Calculated properties

With MS0, we obtain for Ba2Te2SeS (P1) an average volume per atom of 37.2 A^3/atom.

Calculations on CaHfNb2B8 (Immm) with r2SCAN+SOC yield an average volume per atom of 9.9 A^3/atom.

Calculations on SiC (P3m1) (+3% biaxial strain in the (11-20) plane) with DFT (PBEsol) yield an average volume per atom of 10.9 A^3/atom. In the lab, unstrained SiC (51-layer polytype, R3m) shows a volume of 10.34 Å³/atom (diffraction).

Calculations on orthorhombic PrFe2SiGe (Cmcm, #63) with DFT (PBEsol) yield an average volume per atom of 15.3 A^3/atom.

With DFT (PBEsol), we obtain for damiaoite (PtIn2) ((111) biaxial strain, ε = +1.2%) an average volume per atom of 21.8 A^3/atom. Experiment gives unstrained PtIn2 (Fm-3m) a volume of 21.37 Å³/atom (diffraction).

Calculations on tetragonal MgLi2SnTe4 (I-4, #82) with HSE06 hybrid DFT yield an average volume per atom of 32.9 A^3/atom.

Calculations on tetragonal KMg4SbBi2 (P4/mmm, #123) (+0.8% uniaxial deformation along [001]) with LAK yield an average volume per atom of 32.5 A^3/atom.

Calculations on rhombohedral La3FeBi (R3m, #160) ((0001) biaxial strain, ε = +2%) with HSE06 hybrid DFT yield an average volume per atom of 30.0 A^3/atom.

Calculations on SrAuO2 (C2/m) with r2SCAN+D3(BJ)-ATM yield an average volume per atom of 15.7 A^3/atom.

Calculations on FrCs4HBr4 (I4/m) (-1.5% uniaxial strain along [100]) with HSE06 hybrid DFT yield an average volume per atom of 47.1 A^3/atom.

With optB88-vdW, we obtain for Hf2Ti2CN3 (P3m1) an average volume per atom of 10.9 A^3/atom.

Calculations on Pt3Rh (Pm-3m) with DFT (PBEsol) yield an average volume per atom of 14.6 A^3/atom.

Calculations on trigonal TiPt2Se4Te2 (P-3m1, #164) (-1% uniaxial deformation along [11-20]) with rVV10 yield an average volume per atom of 23.9 A^3/atom.

Calculations on orthorhombic Sc3InN4 (Cmmm, #65) with PET-MAD-S 1.6 (machine-learned potential) yield an average volume per atom of 11.7 A^3/atom.

Calculations on monoclinic Cd3Al3Sb3SO2 (Cm, #8) with HSE06 hybrid DFT yield an average volume per atom of 24.0 A^3/atom.

With DFT-LDA, we obtain for orthorhombic Ba2SrY (Pmmm, #47) an average volume per atom of 42.9 A^3/atom.

With HSE06+D3(BJ), we obtain for monoclinic Bi2S2Te (C2/m, #12) an average volume per atom of 27.2 A^3/atom.

With r2SCAN meta-GGA, we obtain for monoclinic Sr2ZnCd3Ga2Si2 (C2, #5) an average volume per atom of 22.0 A^3/atom.

Calculations on Pd4Si3Ge (Pm) with r2SCAN+SOC yield an average volume per atom of 15.1 A^3/atom.

With HSE06 hybrid DFT, we obtain for GaNbO4 (I-4) an average volume per atom of 24.8 A^3/atom. In experiments on GaNbO4 (C2), the volume is 12.59 Å³/atom (diffraction).

With DFT-LDA, we obtain for trigonal HfPtSSe3 (P3m1, #156) an average volume per atom of 21.3 A^3/atom.

With DFT (PBEsol), we obtain for orthorhombic InBiO4 (Cmmm, #65) ((001) biaxial strain, ε = +1.5%) an average volume per atom of 13.7 A^3/atom.

With DFT-LDA, we obtain for rhombohedral InGa3P3Sb (R3m, #160) an average volume per atom of 23.0 A^3/atom.

With HSE06 hybrid DFT, we obtain for hexagonal AgV4GaC2 (P-6m2, #187) an average volume per atom of 12.0 A^3/atom.

With HISS+SOC, we obtain for triclinic MgBeSn2P2As2 (P1, #1) an average volume per atom of 23.1 A^3/atom.

Calculations on cubic HgTe (F-43m, #216) with r2SCAN+SOC yield an average volume per atom of 35.4 A^3/atom. When it is measured, the volume is 33.70 Å³/atom (diffraction).

Calculations on NbCoSi (F-43m) with SevenNet-0 (machine-learned potential) yield an average volume per atom of 15.0 A^3/atom.

Calculations on Ag2CdSnSeS3 (Pm) with DFT (PBEsol) yield an average volume per atom of 24.7 A^3/atom.

Calculations on tetragonal ZrAuGa2 (P4/mmm, #123) with TM yield an average volume per atom of 17.2 A^3/atom.

With MS2, we obtain for hexagonal YZnGa (P63mc, #186) an average volume per atom of 19.6 A^3/atom.

Calculations on tetragonal CdGa2Se4 (P-42m, #111) with r2SCAN50 yield an average volume per atom of 25.4 A^3/atom. As measured, CdGa2Se4 (I-4) has a volume of 25.28 Å³/atom (diffraction).

Calculations on cubic HfPdAuGa (F-43m, #216) with DFT (PBEsol) yield an average volume per atom of 16.7 A^3/atom.